Task: estimate the r2SCAN result for CaFe4O6 in Cmcm.
Answer: net moment 0.00 μB/atom

Task: estimate the HSE06 result for La3BiO6 in I2_13.
Answer: theoretical least direct gap 3.88 eV

Task: estimate the PBEsol result for Hf3SnC in Cmcm.
Answer: theoretical band gap 0.00 eV

Q: What does DD-r2SCANH with spin-orbit coupling give for SrTiN2 in P4/nmm?
A: The theoretical band gap is 2.09 eV.
In experiments on it, the band gap is 1.63 eV (polycrystal, optical absorption edge).

Q: What does r2SCAN give for a neutral oxygen vacancy in ilmenite-type NiMnO3 (O-rich)?
A: The defect formation energy is 3.95 eV.

Task: estimate the the study of doping limits (r2SCAN, against HSE06's band edges) result for AgCu2PS4 in Pmn2_1.
Answer: n-type doping limit below the conduction-band bottom 1.47 eV

Task: estimate the r2SCAN result for FeNi2B in Pnma.
Answer: energy of the cheapest swap of two unlike atoms 0.19 eV

Task: estimate the r2SCAN+rVV10 result for LiEu2Mg in P4/mmm.
Answer: net moment 0.00 μB/atom

Q: What does r2SCAN give for BaLaMgRuO6 in I-4?
A: The density is 6.53 g/cm³, the energy above competing phases is 14 meV/atom and the cohesive energy is 5.76 eV/atom.

Task: estimate the r2SCAN result for ordered KBr0.5Cl0.5 in R-3m.
Answer: energy of formation -2.11 eV/atom

Task: estimate the r2SCAN result for BaCr2As2 in I4/mmm.
Answer: elongation of the equilibrium shape 1, flatness of the equilibrium shape 1.41, mean surface energy of the equilibrium shape 0.78 J/m², formation energy of a 5 nm particle -0.597 eV per atom, sphericity of the equilibrium shape 0.90 and share of the equilibrium shape on {001} 8.9 %

Q: What does r2SCAN give for iridarsenite (iridium diarsenide)?
A: The density is 10.73 g/cm³, the energy above competing phases is -116 meV/atom and the cohesive energy is 4.83 eV/atom.
Measurements on IrAs2 (P21/c) find a density of 10.92 g/cm³ (arsenopyrite, 298 K).

Task: estimate the RPBE result for a (100)-oriented Ru4ZnP2 surface in Pnma.
Answer: work function 4.45 eV

Task: estimate the r2SCAN result for a (111)-oriented Ti2WIn surface in Fm-3m.
Answer: surface energy 2.22 J/m2

Q: What does the study of a defect (r2SCAN, against HSE06's band edges) give for a calcium atom occupying a bismuth lattice site in Bi3ScS6 in R-3?
A: The defect's formation energy in mid-gap, under the growth that favours it is 0.07 eV.

Q: What does r2SCAN give for Bi8CoIn3Nb4O28 in P2?
A: The energy of formation is -1.93 eV/atom.

Q: What does r2SCAN give for ZnZrN2 in Pna2_1 (elements: metals)?
A: The energy of the cheapest swap of two unlike atoms is 0.56 eV.

Task: estimate the r2SCAN+rVV10 result for InTa2Se4 in Imm2.
Answer: bulk modulus 49 GPa

Task: estimate the DD-RSH-CAM with spin-orbit coupling result for SbAs3Se6 in P2_1.
Answer: theoretical band gap 1.98 eV

Q: What does r2SCAN give for Mn5Co6Ga in Cmmm?
A: The spin polarisation of the current, negative for the minority spin is 97 %, the lowest plasma frequency of any direction is 2.70 eV, the highest plasma frequency of any direction is 3.07 eV, the resistivity times mean free path is 17.0 10⁻¹⁶ Ω m², the resistivity times mean free path, along the best axis is 14.7 10⁻¹⁶ Ω m² and the resistivity times mean free path, along the worst axis is 19.4 10⁻¹⁶ Ω m².

Q: What does HSE06 give for Li7W5O16 in Cm?
A: The theoretical least direct gap is 1.08 eV.

Task: estimate the r2SCAN result for a (310)-oriented CuAl2-type Ta2Ni surface (spin-restricted).
Answer: surface energy 3.02 J/m2

Q: What does r2SCAN+rVV10 give for the (001) surface of K2PdF4 in C2/m (remark: about 0.9 eV more on a face of like energy)?
A: The semilocal electron affinity is 2.75 eV and the semilocal ionisation energy is 5.26 eV.

Q: What does r2SCAN give for Na3PdAs3 in Pnma?
A: The shear modulus is 12 GPa and the Young's modulus is 32 GPa.